First-principles data

| crystal | space group | system | theory | remark | result | measured |
|---|---|---|---|---|---|---|
| cuprite (Cu2O) | - | - | GW (G0W0 from LDA) | - | calculated minimum direct band gap 1.398 eV | band gap 2.1 eV (298 K) |
| LiMnVF6 | No. 102 | -2.25% biaxial strain parallel to (110), zero out-of-plane strain | PET-OMat-S (machine-learned potential) | - | elastic strain energy 6.995 meV/atom; half-trace of the in-plane stress tensor (compression negative) -4.306 GPa | - |
| CsKMn2F8 | No. 85 | - | PBE+U | - | formation enthalpy -3.0 eV atom⁻¹ | - |
| HgBe3S4 | No. 156 | - | DFT (PBE) | - | Θ_D (elastic) 407.5 K | - |
| Cd8S7Se | No. 156 | under uniaxial strain of +1.5% in the [1-100] direction | Stillinger-Weber (force field) | - | atomic volume 25 Å³/atom | - |
| InGa2N3 | No. 156 | (0001) plane strained biaxially by +1% | GLLB-SC | - | direction-averaged hole mass m_h (harmonic mean) 0.551 m0 | - |
| CdHgTe2 | P3m1 | +0.5% biaxial strain in the (0001) plane | DFT (PBEsol) | - | a 4.619 Å; unit-cell edge length c 7.504 Å; volumetric mass density 6.805 g/cm^3; average nearest-neighbour interatomic distance 2.823 Å; minimum first-shell coordination distance d_min of Cd 2.820 Å; longest Cd–neighbour distance in the first coordination sphere 2.825 Å | - |
| Co2Ir | No. 139 | - | DFT (PBE) | not the ground state; doubtful | net magnetization 1.1 μB per atom | - |
| RuCoPtSi6 | No. 44 | (100) plane strained biaxially by -0.75% | DFT (PBE) | - | longest Co–neighbour distance in the first coordination sphere 2.315 Å; lattice strain perpendicular to the (100) planes 0.741 % | - |
| PbSnSSe | No. 25 | (001) plane strained biaxially by -0.75% | r2SCAN meta-GGA | - | elastic strain energy 0.975 meV/atom; half-trace of the in-plane stress tensor (compression negative) -0.732 GPa | - |
| Gd2O3 | No. 164 | lattice fixed to that of La2O3 | PBE0 | - | maximum local spin moment 6.854 μ_B | - |
| BeZnO2 | P3m1 | - | DFT (PBE) | - | atomic volume 10 Å³/atom | - |
| Sc2InN3 | P-3m1 | -2% uniaxial strain along [0001] | r2SCAN meta-GGA | without LO-TO splitting | ω_max(Γ) 640 cm⁻¹ | - |
| Pb2TiSnO6 | No. 123 | - | SevenNet-l3i5+D3(BJ) (machine-learned potential) | - | atomic volume 13 Å³/atom | - |
| SnMoS2Se2 | P2/m | - | DFT (PBEsol) | doubtful: it includes the strain energy of another functional's geometry | formation enthalpy -0.4 eV atom⁻¹ | - |
| CSi2 | No. 164 | - | DFT (PBEsol) | - | volumetric mass density 2.515 g/cm^3; average nearest-neighbour interatomic distance 1.999 Å; a 3.491 Å; unit-cell edge length c 8.529 Å; mean bond length between the C site and its 4 nearest neighbours 2.014 Å | - |
| HgZnSeTe | No. 38 | - | PET-OMat-S (machine-learned potential) | - | formation enthalpy -0.1 eV atom⁻¹ | - |
| rocksalt TbN | - | - | DFT (PBE) | - | bulk modulus B 143 GPa | bulk modulus 176 GPa (high-pressure X-ray powder diffraction to 43 GPa) |
| LiAg3Pd2H4 | Amm2 | - | rev-vdW-DF2 | - | N(E) within ~0.2 eV of E_F 0.129 states/eV per atom | - |
| InGa3O6 | No. 8 | (010) plane strained biaxially by +1% | DFT (PBEsol) | - | longest In–neighbour distance in the first coordination sphere 2.212 Å; lattice strain perpendicular to the (010) planes -0.615 % | - |
| Ga3AlN2AsP | No. 8 | (010) plane strained biaxially by -1.5% | DFT-LDA | - | atomic volume 15 Å³/atom | - |
| PbAl2TiO6 | No. 123 | - | DFT (PBE) | - | bulk modulus B 184 GPa | - |
| β-Si3N4 | No. 176 | initialized in the P63/m phase | DFT (PBEsol) | - | a 7.628 Å; unit-cell edge length c 2.912 Å; volumetric mass density 3.176 g/cm^3; average nearest-neighbour interatomic distance 1.737 Å; shortest distance between silicon and a neighbouring atom 1.734 Å | a = 7.607, c = 2.909 Å (β, hexagonal), density 3.2 g/cm³ (β) |
| SnS2 | Fd-3m | - | r2SCAN meta-GGA | - | atomic volume 24 Å³/atom | - |